Calculated properties

Task: estimate the HSEsol result for trigonal AlAs$_2$B$_3$P$_2$ (space group P3m1) (biaxial ε$_∥$ = +2%, (0001) plane).
Answer: volume 15 Å3/atom

Task: estimate the PET-MAD-S 1.6 (machine-learned potential) result for tetragonal BeS (space group P4$_2$/mnm).
Answer: volume 15 Å3/atom

Task: estimate the SevenNet-0 (machine-learned potential) result for monoclinic Ag$_2$CdGeSe$_2$Te$_2$ (space group C2).
Answer: E$_{form}$ -0.3 eV atom⁻¹

Q: What does PET-OMAD-S (machine-learned potential) give for rhombohedral BaRh$_2$Zn (space group R$\bar{3}$m)?
A: The second-order elastic constant C$_{44}$ is 10.29 GPa and the polycrystalline Poisson's ratio ν (Hill average) is 0.319.

Task: estimate the PET-OMAD-S (machine-learned potential) result for TiTaAl2 (space group Cmmm).
Answer: E$_{form}$ -0.3 eV atom⁻¹

Q: What does r2SCAN meta-GGA give for Rb2PdF5 (space group P4/mmm) (-2.4% biaxial strain in the (100) plane) (remark: without LO-TO splitting)?
A: The ω$_{max}$(Γ) is 601 cm^-1.

Q: What does DSH give for monoclinic CdO$_2$S$_2$Zn$_3$ (space group C2)?
A: The calculated VBM–CBM gap is 2.7 eV.

Task: estimate the DD-RSH-CAM result for trigonal Be$_5$HgS$_3$Se$_3$ (space group P3m1).
Answer: calculated VBM–CBM gap 2.8 eV

Q: What does r2SCAN meta-GGA give for tetragonal BeGe$_2$MgP$_4$ (space group I$\bar{4}$)?
A: The unit-cell parameter a is 5.427 Å, the c-axis lattice parameter is 10.71 Å, the crystal density is 3.183 g/cm³ and the average distance from each atom to its closest neighbor is 2.282 Å.

Task: estimate the DFT (PBEsol) result for monoclinic C$_2$KN$_2$Na (space group C2/c).
Answer: effective mass of electrons 0.97 mₑ

Q: What does DFT (PBEsol) give for CuPdSn8 (space group C222)?
A: The DOS within ~0.2 eV of E$_F$ is 0.409 states/eV per atom, the isotropic shear modulus μ (Hill approximation) is 23.92 GPa, the Hill Young's modulus E$_H$ is 63.96 GPa, the polycrystalline Poisson's ratio ν (Hill average) is 0.337, the polycrystalline longitudinal elastic wave velocity v$_l$ is 3.501 km/s and the polycrystalline transverse sound velocity is 1.736 km/s.

Q: What does HISS give for tetragonal Ga$_4$Mn$_3$ReSi$_4$ (space group I4mm)?
A: The effective mass of electrons is 0.95 mₑ.

Task: estimate the rVV10 result for triclinic PS$_2$Te (space group P1).
Answer: volume 29 Å3/atom

Task: estimate the HSE06 hybrid DFT result for monoclinic GeMg$_4$S$_2$Te$_3$ (space group Cm).
Answer: calculated direct band gap 1.155 eV

Q: What does MACE-MPA-0 (machine-learned potential) give for monoclinic Ga$_5$InTe$_4$ (space group Cm)?
A: The isotropic shear modulus μ (Hill approximation) is 17.45 GPa, the Hill Young's modulus E$_H$ is 43.17 GPa, the Γ-point frequency of the computational cell's topmost phonon branch is 134.8 cm^-1, the mixing enthalpy with respect to R$\bar{3}$m In$_3$Te$_2$ and R$\bar{3}$m Ga$_3$Te$_2$ is 6.283 meV per atom, the polycrystalline Poisson's ratio ν (Hill average) is 0.237 and the polycrystalline longitudinal elastic wave velocity v$_l$ is 2.894 km/s.

Q: What does r2SCAN+rVV10 give for monoclinic SSe$_3$Zr$_2$ (space group C2/m)?
A: The volume is 25 Å3/atom.

Q: What does DFT-LDA give for rutile O$_2$Sn (space group P4$_2$/mnm) (remark: doubtful: it includes the strain energy of another functional's geometry)?
A: The total-energy difference E − E_Pnma is -139.7 meV per atom.

Q: What does MACE-MPA-0 (machine-learned potential) give for trigonal Li$_5$Zn$_4$ (space group P$\bar{3}$m1) (remark: without LO-TO splitting)?
A: The ω$_{max}$(Γ) is 372 cm^-1.

Task: estimate the SOGGA result for trigonal Cu$_2$GeTe$_3$ (space group P31m).
Answer: DOS within ~0.4 eV of E$_F$ 0.443 states/eV per atom

Q: What does DFT (PBEsol) give for Mg2Cd4TeSSe4 (space group C2/m) (-0.75% biaxial strain in the (001) plane) (remark: without LO-TO splitting)?
A: The ω$_{max}$(Γ) is 243 cm^-1.

Q: What does PET-MAD-S 1.6 (machine-learned potential) give for tetragonal HfPt$_2$ (space group I4/mmm)?
A: The bulk elastic modulus is 169 GPa.

Q: What does r2SCAN meta-GGA give for monoclinic InNbO$_4$ (space group C2/m)?
A: The E$_{form}$ is -2.5 eV atom⁻¹.

Q: What does HSE06 hybrid DFT give for monoclinic F$_8$SiSr$_2$ (space group C2/m) (uniaxial [001] strain of +3%, laterally clamped)?
A: The average distance from each atom to its closest neighbor is 1.940 Å, the min. Si–1NN distance is 1.659 Å and the longest Si bond length in the first coordination shell is 1.722 Å.

Task: estimate the MS0 result for orthorhombic Cd$_4$STe$_3$ (space group Pmm2) (remark: doubtful: it includes the strain energy of another functional's geometry).
Answer: E$_{form}$ -0.5 eV atom⁻¹

Q: What does SevenNet-l3i5 (machine-learned potential) give for L10 CoPt (space group P4/mmm) (+2% uniaxial strain along [001]) (remark: without LO-TO splitting)?
A: The ω$_{max}$(Γ) is 215 cm^-1.

Task: estimate the r2SCAN meta-GGA result for B5N2P2As (space group I-4m2) (-2% uniaxial strain along [001]).
Answer: minimum optical phonon frequency ω$_{min}$ at the Γ point (imaginary modes negative) 171.2 cm^-1

Task: estimate the DFT-LDA result for Ca6SnO8 (space group Fm-3m) (at 3 GPa).
Answer: volume 13 Å3/atom

Q: What does r2SCAN meta-GGA give for TaNO (space group I41md) (-1.5% biaxial strain in the (001) plane) (remark: without LO-TO splitting)?
A: The ω$_{max}$(Γ) is 790 cm^-1.
Experiment gives unstrained TaNO (P21/c) a highest zone-centre phonon of 835 cm⁻¹ (powder, Raman at ambient conditions).

Task: estimate the r2SCAN meta-GGA result for rhombohedral Bi$_2$InS$_4$Tl (space group R$\bar{3}$m) (2:2 superlattice).
Answer: crystal density 6.713 g/cm³, average distance from each atom to its closest neighbor 2.926 Å, unit-cell parameter a 4.118 Å, c-axis lattice parameter 87.45 Å, average distance d$_{avg}$ from Tl to the 6 nearest atoms 3.205 Å and average distance d$_{avg}$ from In to the 6 nearest atoms 3.095 Å

Q: What does PET-OMat-S (machine-learned potential) give for tetragonal Ag$_2$AuZr (space group I4/mmm)?
A: The E$_{form}$ is -0.2 eV atom⁻¹.

Task: estimate the r2SCAN meta-GGA result for tetragonal CoSiTi (space group P4/nmm) (at 15 gigapascals).
Answer: volume 12 Å3/atom

Task: estimate the HSE06 hybrid DFT result for Na2Ga2TeSe3 (space group C2).
Answer: calculated VBM–CBM gap 2.7 eV